Simulation summary

| Compound | Symmetry | Case | measured | Method | Result |
|---|---|---|---|---|---|
| HgSiO2 | Fd-3m | - | - | HSE06 | theoretical band-gap energy 1.61 eV |
| NeSi3O6 | R-3m | - | - | r2SCAN | crystal density 2.19 g/cm^3; energy relative to competing phases 18 meV atom⁻¹; atomization energy per atom 5.81 eV/atom |
| silicon diiodide | P-1 | - | - | r2SCAN+D4 | net magnetic moment μ 0.00 μB per atom |
| CaPt3Ge | P4mm | - | - | r2SCAN | formation energy from the elements -0.84 eV/atom |
| Hg3Te2Br2 | I2_13 | - | band gap = 2.7 eV (cubic) | HSE06 | theoretical minimum direct band gap 2.81 eV |
| MnFe2Se4 | I222 | - | - | r2SCAN | crystal density 4.48 g/cm^3; atomization energy per atom 3.77 eV/atom |
| EuZnSi | P63/mmc | - | - | the Hubbard-I limit (on PBEsol, with multiplets scaled to measurement) | f-ion valence in the Hubbard-I approximation 2 |
| W3CoB | Cmcm | - | - | r2SCAN | formation energy from the elements 0.08 eV/atom |
| KInTe | P6_3/mmc | - | - | r2SCAN | theoretical band-gap energy 0.85 eV |
| NaZnN | P6_3mc | - | - | r2SCAN | average volume per atom 14.3 Å3/atom |
| RhBe | Pm-3m | - | - | the RPA on formation and cohesion (on PBEsol's orbitals) | ΔE_f^RPA -0.60 eV/atom; E_coh (RPA) 4.90 eV/atom |
| NaTl2BiF6 | C2/c | - | - | r2SCAN+rVV10 | crystal density 7.34 g/cm^3; atomization energy per atom 3.78 eV/atom |
| LaHf4Zn8 | P6/mmm | - | - | a learned potential, which relaxed it where DFT didn't | MLIP-relaxed volume 18.10 Å3/atom; energy of formation from structural optimisation using only a machine-learning force field -0.258 eV/atom; MLIP E_hull (MLIP-relaxed structure) 7 meV atom⁻¹ |
| Sr7Cr2H2O9 | Immm | - | - | r2SCAN+U+rVV10 | average volume per atom 14.0 Å3/atom |
| SrCaNCl | P2_1/m | - | - | HSE06 | theoretical band-gap energy 3.15 eV |
| cobalt(III) fluoride | C2/c | element: Li | - | r2SCAN+U | average binding energy of interstitial Li 4.83 eV/atom; average Li insertion potential vs. Li metal 4.83 V; volumetric strain ΔV/V_0 due to filling with Li 5.8 %; number of Li atoms inserted per formula unit 0.5; decomposition energy after filling with lithium (negative if stable) 38 meV atom⁻¹ |
| Pd2Pt4Si3 | I-4m2 | - | - | PBE | crystal density 12.62 g/cm^3; energy relative to competing phases 16 meV atom⁻¹; atomization energy per atom 5.50 eV/atom; N(E_F) 0.28 per eV per atom |
| indium(I) bromide | Cmcm | - | - | HSEsol | net magnetic moment μ 0.00 μB per atom |
| RbRuBrF5 | P-1 | - | - | r2SCAN+rVV10 | net magnetic moment μ 0.00 μB per atom |
| K3Lu(O2)3 | Cm | - | - | HSE06 | formation energy from the elements -1.48 eV/atom |
| Cs2GeBr6 | Fm-3m | - | - | HSE06 | average volume per atom 36.9 Å3/atom |
| YbSO4 | P6_422 | - | - | PBE | formation energy from the elements -2.07 eV/atom |
| NaCu4S4 | P-3m1 | - | - | PBEsol | crystal density 4.58 g/cm^3; N(E_F) 0.25 per eV per atom |
| Rb4Co3FeO8 | P4mm | - | - | r2SCAN+U | crystal density 4.69 g/cm^3; energy relative to competing phases 34 meV atom⁻¹ |
| GaB2AsO6 | C2 | - | - | r2SCAN | average volume per atom 12.9 Å3/atom |
| Au2TcBr6 | I4/m | - | - | r2SCAN+rVV10 | maximum local moment m_max 2.10 μB; J_s 0.00 T; magnetic energy difference ΔE = E_other − E_FM (lowest-energy other order) -7 meV per magnetic atom |
| RbLuS2 | R-3m | - | - | DD-r2SCANH with spin-orbit coupling | DD-r²SCANH E_g(min. direct) − E_g(fundamental) 0.91 eV |
| Gd4Fe9Co5 | R-3m | - | - | PBE | formation energy from the elements -0.10 eV/atom |
| CeHfNi8B2 | P6/mmm | - | - | r2SCAN | average volume per atom 11.8 Å3/atom |
| LaF3 | P63/mmc | - | LaF3 (P-3c1): density = 5.962 g/cm³ (single crystal, 208 K), cohesive energy = 6.13 eV per atom (heats of formation) | r2SCAN | crystal density 5.92 g/cm^3; energy relative to competing phases 19 meV atom⁻¹; atomization energy per atom 6.13 eV/atom |
| rock-salt indium monotelluride | - | - | volume = 29.22 Å³/atom (diffraction) | r2SCAN+rVV10 | average volume per atom 29.7 Å3/atom |
| Ca3BiI3 | Pm-3m | - | - | HSE06 | theoretical minimum direct band gap 1.99 eV |